At the MACE-MPA-0 (machine-learned potential) level, Al2Cu3Ir3 in R-3m shows an average volume per atom of 13.8 Å^3/atom. At the PBE level, GaAlAs2 in P3m1 shows an average volume per atom of 23.7 Å^3/atom. According to r2SCAN, MoPtSi4Ti2 in Pm (at 16 GPa) has an average volume per atom of 13.5 Å^3/atom. At the SCAN level, ZnTe in F-43m shows an average volume per atom of 27.9 Å^3/atom. Experimentally, it has a volume of 28.22 Å³/atom (diffraction). At the SevenNet-0+D3(BJ) (machine-learned potential) level, HgBe2S2Se in Imm2 shows an average volume per atom of 17.9 Å^3/atom. At the PBE+D3(BJ) level, Mo4SSe6Te in Pm shows an average volume per atom of 20.0 Å^3/atom. At the PBEsol level, Al2GaN3 in Cm (-0.75% biaxial strain in the (010) plane) shows an average volume per atom of 10.7 Å^3/atom. At the LDA level, tetragonal AuCl3Cs perovskite in I4/mmm shows an average volume per atom of 25.7 Å^3/atom. Experimentally, it has a volume of 30.49 Å³/atom (diffraction). According to PBE+U, F5KNiRb2 in P4/mbm has an average volume per atom of 19.9 Å^3/atom. At the r2SCAN level, rocksalt MgO shows an average volume per atom of 9.2 Å^3/atom. When it is measured, the volume is 9.35 Å³/atom (300 K, diffraction). At the PET-OMat-S (machine-learned potential) level, CuRh3 in Pmmm shows an average volume per atom of 13.6 Å^3/atom. At the MACE-MPA-0 (machine-learned potential) level, NiPdPt2Si4 in Pm (at 20 GPa) shows an average volume per atom of 13.2 Å^3/atom. At the PBEsol level, Li2TaNbO6 in R3 shows an average volume per atom of 10.5 Å^3/atom. According to PBE, Ag2GePd in P3m1 (at 5 GPa) has an average volume per atom of 16.5 Å^3/atom. According to r²SCAN+rVV10, BaS2Sn in P2_1/c (+1% uniaxial strain along [010]) has an average volume per atom of 29.0 Å^3/atom. Measurements on unstrained BaS2Sn (P21/c) find a volume of 28.57 Å³/atom (diffraction). At the PBE level, CN3Ti2V2 in Pmm2 shows an average volume per atom of 9.3 Å^3/atom. At the MACE-MPA-0 (machine-learned potential) level, HfN4NbTa2 in P-6m2 (P-6m2 order with 40% unlike pairs) shows an average volume per atom of 11.0 Å^3/atom. At the PBE level, Ni7PtSi4 in P-3m1 (at 5 GPa) shows an average volume per atom of 11.2 Å^3/atom. At the PET-MAD-S 1.6 (machine-learned potential) level, AlB5N6 in Cm shows an average volume per atom of 6.6 Å^3/atom. According to MACE-MPA-0 (machine-learned potential), Ca4Mg7Zn in Amm2 has an average volume per atom of 27.3 Å^3/atom. At the PET-OMAD-S (machine-learned potential) level, N2NbTa in Amm2 (Amm2 order with 58% unlike pairs) shows an average volume per atom of 10.7 Å^3/atom. At the PBE level, wurtzite BeSe in P6_3mc shows an average volume per atom of 17.4 Å^3/atom. According to PBEsol, Fe2MnNi6Pd3 in Pmm2 (+2.4% biaxial strain in the (001) plane) has an average volume per atom of 12.1 Å^3/atom. At the PBE level, Hf2N4RuZr in Pmmm (-1.6% biaxial strain in the (001) plane) shows an average volume per atom of 11.2 Å^3/atom.